First-principles data

DFT-PBEsol predicts that Sn$_5$SSe$_3$Te (I4mm, No. 107) has an average volume per atom of 27.0 Å^3/atom. HSEsol gives Pd$_7$PtIn$_4$ (P-1, No. 2) a DOS near E$_F$ (about ±0.4 eV) of 0.250 states/eV per atom and a formation energy referenced to the C2/m phases of Pd$_2$In and Pt$_2$In of 2.314 meV per atom. rVV10 predicts that vanadium pentasulfide (P2$_1$/m, No. 11) (-0.5% biaxial strain in the (001) plane) has a total energy per atom referenced to zero strain of 0.308 meV per atom and an average in-plane stress (tensile positive) of -0.468 GPa. DD-RSH-CAM gives Ca$_4$H$_6$BrCl (C2/m, No. 12) (+1.5% biaxial strain in the (010) plane, other dimensions held) a theoretical E$_g$ of 3.42 eV. DFT-PBEsol predicts that PtAu$_3$ (Pm-3m, No. 221) (on the lattice of PtPd3) (remark: without LO-TO splitting) has a maximum zone-center phonon frequency (no LO-TO splitting) of 220 cm-1. MACE-MPA-0 (machine-learned potential) predicts that Hf$_2$Mo (Cmcm, No. 63) (+2% uniaxial strain along [010]) (remark: without LO-TO splitting) has a maximum zone-center phonon frequency (no LO-TO splitting) of 147 cm-1. DFT-r2SCAN gives SiGeO$_4$ (Pnc2, No. 30) a mean separation ⟨d⟩ between silicon and its 6 closest neighbors of 1.801 Å. DFT-PBEsol gives WVSi$_4$ (P4/nmm, No. 129) (remark: without LO-TO splitting) a maximum zone-center phonon frequency (no LO-TO splitting) of 430 cm-1. DFT-PBEsol predicts that Sc2CuZn3 (R-3m) has an in-plane ρλ product of 11.77 10⁻¹⁶ Ω m², a ρ$_0$ × λ (∥ c) of 12.71 10⁻¹⁶ Ω m², a Voigt-Reuss-Hill Poisson ratio ν$_{VRH}$ of 0.269, an aggregate compressional wave velocity V$_P$ of 5.283 km/s, an aggregate shear-wave velocity V$_S$ of 2.969 km/s and a Debye temperature Θ$_D$ from the average sound velocity of 392.5 K. As measured, unstrained MgGeO3 (C2/c) has a volume of 10.88 Å³/atom (293 K, diffraction). DFT-r2SCAN gives CaIrO3-type magnesium metagermanate (-0.5% biaxial strain in the (100) plane) an average volume per atom of 9.0 Å^3/atom. DFT-r2SCAN predicts that WP2 (Cmc21) has a lowest zone-centre optic mode frequency (negative when imaginary) of 162.7 cm-1. PET-OMAD-S+D3(BJ) (machine-learned potential) predicts that Bi$_3$S$_3$O$_2$ (I4/mmm, No. 139) (-1.5% uniaxial strain along [100]) has a total energy per atom referenced to zero strain of 1.032 meV per atom and a σ$_{uniaxial}$ (tensile > 0) of -1.181 GPa. Experimentally, LiZnP (F-43m) has a band gap of 2.04 eV (direct). r2SCAN0 gives lithium zinc phosphide (P4/nmm, No. 129) a theoretical E$_g$ of 2.64 eV. DFT-r2SCAN gives Cu$_2$InGaSe$_4$ (I-42m, No. 121) (remark: doubtful) a phonon thermal conductivity perpendicular to the c-axis at 300 K of 6.954 W m⁻¹ K⁻¹. PBEsol+SOC predicts that Sn$_2$PbSi$_5$ (P-42m, No. 111) (-2.25% uniaxial strain along [001], other dimensions held) has a DOS near E$_F$ (about ±0.2 eV) of 0.030 states/eV per atom. rSCAN predicts that Li2TlPBr6 (R-3) (remark: doubtful: it includes the strain energy of another functional's geometry) has an E$_f$ of -1.09 eV atom⁻¹. DFT-PBEsol predicts that Pd$_5$Mg (P-62m, No. 189) has an intrinsic resistivity at 300 K of 19.9 μΩ-cm. TASK gives In$_6$P$_4$SbAs (Cm, No. 8) an average electron effective mass of 0.08 m_0. DFT-r2SCAN gives MgZnCuInS4 (I-4) (+6.75% shear strain between [001] and [110]) (remark: doubtful) an average ε$_∞$ of 6.012 and a polarization-averaged long-wavelength refractive index of 2.452. MACE-MPA-0 (machine-learned potential) gives In$_3$GaSbAs$_3$ (R3m, No. 160) a bulk elastic modulus of 50 GPa. TM gives Cu3Si2 (R-3m) (+2.25% shear strain between [0001] and [1-100]) a DOS near E$_F$ (about ±0.2 eV) of 0.267 states/eV per atom. DFT-r2SCAN predicts that In2ScAlAs4 (R3m) has a lowest zone-centre optic mode frequency (negative when imaginary) of 32.79 cm-1. PBEsol+D3(BJ) predicts that CsSr$_2$O$_6$I (R-3, No. 148) has a bulk elastic modulus of 60 GPa. Experiment gives Hf3N4 (amorphous) a static permittivity of 30 (film, grown by atomic layer deposition). DFT-r2SCAN predicts that hafnium(IV) nitride (C2/m, No. 12) (-2.25% biaxial strain in the (001) plane, other dimensions held) (remark: doubtful) has an ε(0) of 35.2. DFT-PBEsol gives WMo$_3$C$_4$ (Pmm2, No. 25) an E$_f$ of -0.23 eV atom⁻¹. r2SCAN+rVV10 predicts that TaPtGa (P6$_3$/mmc, No. 194) has an E$_f$ of -0.57 eV atom⁻¹. DFT-HSE06 gives Hg$_2$Be$_4$S$_3$Se$_3$ (P3m1, No. 156) a theoretical lowest direct band-gap energy E$_{dir}$ of 2.016 eV. WC predicts that ZnInGaSe$_4$ (I-4, No. 82) has an E$_f$ of -0.60 eV atom⁻¹. DFT-PBEsol gives Mg$_2$PbGeAs$_4$ (I-4, No. 82) an E$_f$ of -0.16 eV atom⁻¹. MS-B86bl predicts that AlB$_2$N$_3$ (Cm, No. 8) (at 8 GPa) has a theoretical E$_g$ of 2.99 eV. DFT-PBEsol predicts that Mg$_2$Cd$_2$SSe$_3$ (P3m1, No. 156) (+2% biaxial strain in the (11-20) plane, other dimensions held) has a lowest zone-centre optic mode frequency (negative when imaginary) of 33.12 cm-1. MACE-MPA-0 (machine-learned potential) predicts that NiCu$_5$Sn$_2$ (Amm2, No. 38) has an average volume per atom of 14.2 Å^3/atom.